DFT results

Within DFT-PBEsol, alpha-GaCuO2 is found to have a calculated direct gap Eg,dir of 1.659 eV. Experiment gives GaCuO2 (Pna21) a band gap of 1.47 eV (powder, diffuse reflectance absorption edge).